DFT results

| Compound | Symmetry | Theory | Result | measured |
|---|---|---|---|---|
| orthorhombic Pd2B | Pnnm, orthorhombic | DFT-r2SCAN | a-axis lattice constant 4.697 Å; b-axis lattice constant 5.152 Å; c lattice constant 3.146 Å; calculated density 9.758 g/cm^3; mean nearest-neighbour (NN) spacing 2.110 Å; mean separation ⟨d⟩ between palladium and its 3 closest neighbors 2.119 Å | a = 4.692, b = 5.127, c = 3.11 Å (diffraction, on the paper's own axes), density = 9.93 g/cm³ (anti-CaCl2 type, calculated from lattice constants, X-ray) |
| cubic titanium(IV) sulfide | Fd-3m, cubic | DFT-r2SCAN | a-axis lattice constant 9.809 Å; calculated density 3.152 g/cm^3; mean nearest-neighbour (NN) spacing 2.428 Å; mean separation ⟨d⟩ between sulfur and its 3 closest neighbors 2.428 Å | TiS2 (hexagonal, P-3m1): density = 3.22 g/cm³ |
| orthorhombic AgTi | Pmma, orthorhombic | DFT-r2SCAN | a-axis lattice constant 4.657 Å; b-axis lattice constant 2.911 Å; c lattice constant 5.059 Å; calculated density 7.543 g/cm^3; mean nearest-neighbour (NN) spacing 2.865 Å; mean separation ⟨d⟩ between silver and its 12 closest neighbors 2.893 Å | - |
| orthorhombic Ta2NaLiSe6 | Amm2, orthorhombic | DFT-r2SCAN | a-axis lattice constant 8.045 Å; b-axis lattice constant 7.416 Å; c lattice constant 11.58 Å; calculated density 4.161 g/cm^3; mean nearest-neighbour (NN) spacing 2.467 Å; mean separation ⟨d⟩ between tantalum and its 4 closest neighbors 2.411 Å | - |